Computed values

Formula  Symmetry  Case  Functional  Remark  Result  observed
Nb2Te3(010) surface  C2/m, No. 12  film thickness 7.3 Å  MVS  -  density of electronic states g(E) within roughly 0.2 eV on either side of the Fermi level 0.389 states/eV per atom  -
Ga2ZnZr  P4/mmm, No. 123  neutral vacant zinc site, 32-site supercell, all Δμ = 0 relative to the elemental phases  r2SCAN+SOC  doubtful  E_form 0.70 eV  -
VZr2NaF11  C2/m, No. 12  chlorine on the fluorine site (site 4 of 5), 1-in-22 replacement  r2SCAN+rVV10  -  net spin magnetization integrated over the cell 6 μB; maximum atom-resolved spin moment 2.393 μB  -
Au2YLaGe2  Imm2, No. 44  -  r2SCAN  -  mean atomic volume 22.7 A^3/atom  -
Nb4GaC2P  P-6m2  -  PBEsol  -  density of electronic states g(E) within roughly 0.4 eV on either side of the Fermi level 0.374 states/eV per atom  -
KBaBi  P63/mmc  (11-20) surface, 12.1 Å film  r2SCAN  -  ionisation energy 2.65 eV  -
ZnRh2Ge(110) surface  Fm-3m, No. 225  film thickness 10.6 Å  r2SCAN+D3(BJ)-ATM  -  surface energy 1.46 J m⁻²  -
PtRh5  P-62m, No. 189  neutral vacant platinum site, 36-atom host supercell, Rh-rich regime  r2SCAN  -  E_form 1.78 eV  -
AuCu2Pt2Ba  Cccm, No. 66  -  SG4  -  mean atomic volume 18.3 A^3/atom  -
InBiS  -  sheet  PBEsol+D3(BJ)  -  ionisation energy 4.74 eV  -
hexagonal trisodium phosphide  -  -  PBEsol  -  heat of formation -0.33 eV per atom  formation enthalpy = -32 kcal/mol (Na3As type)
chalcopyrite AgAlS2  I-42d  I substituting for S, 1 in 16  r2SCAN  -  computed largest spacing between adjacent energy levels near the Fermi level 2.091 eV; computed ε(lowest unoccupied) − ε(highest occupied) 0.000 eV  undoped AgAlS2 (I-42d): band gap = 3.13 eV (single crystal, room-temperature gap)
six-layer hexagonal barium ruthenium trioxide  -  lanthanum on the barium site (site 1 of 2), 1-in-6 replacement  LDA  doubtful: it includes the strain energy of another functional's geometry  substitution energy -1.30 eV  -
ZnNi4  I4/m, No. 87  -  vdW-DF2  -  net magnetization 0.25 Bohr magnetons per atom  -
Co2IrW  -  (010)-oriented film, t_film ≈ 9 Å, surface ∥ parent {10-10}_hex  r2SCAN  -  net magnetization 0.58 Bohr magnetons per atom  -
Zn2CoLa6  P-62m, No. 189  copper on the zinc site, 1-in-6 replacement  r2SCAN  -  a-axis length 8.752 Å; c-axis length 3.811 Å; average distance from the dopant site to its 11 nearest neighbors 3.394 Å; change in average atomic volume -0.865 %  -
In4Ga2Se5S  P3m1  neutral In vacancy (site 2 of 4), 36-atom cell, from the pure elements  rVV10  -  E_form 2.13 eV  -
arsenic dioxide  Pnma, No. 62  isolated sheet, layer number N = 1  r2SCAN+D3(BJ)  -  heat of formation -1.11 eV per atom  -
C3NH5Br  P-1, No. 2  isolated sheet, layer number N = 1  HSE06+D3  doubtful  conduction-band effective mass 2.01 m₀  -
AlPd4YMg2(11-20) surface  R-3m, No. 166  film thickness 11.3 Å  HISS  doubtful: it includes the strain energy of another functional's geometry  surface energy 1.14 J m⁻²  -
RuNb3  Pm-3n, No. 223  neutral vacant niobium site, 32-atom host supercell, Ru-rich regime  PET-OMat-S (machine-learned potential)  -  E_form 2.62 eV  -
La2Co3CuAs4  P-4m2  Al substituting for As (site 2 of 3), 25% Al  PBEsol+SOC  -  density of electronic states g(E) within roughly 0.4 eV on either side of the Fermi level 0.769 states/eV per atom; net spin magnetization integrated over the cell 1.041 μB; maximum atom-resolved spin moment 0.945 μB; highest atom-resolved orbital moment m_L in absolute value 0.138 μB  -
Cu2IrMg3  P-3m1, No. 164  nickel on the copper site (site 3 of 3), 1-in-12 replacement  r2SCAN  -  density of electronic states g(E) within roughly 0.4 eV on either side of the Fermi level 0.337 states/eV per atom  -
Ga3MnCa3Ge2  P-62m, No. 189  -  PBEsol  -  min. optical phonon freq. at Γ (imag. as negative) 99.54 cm⁻¹  -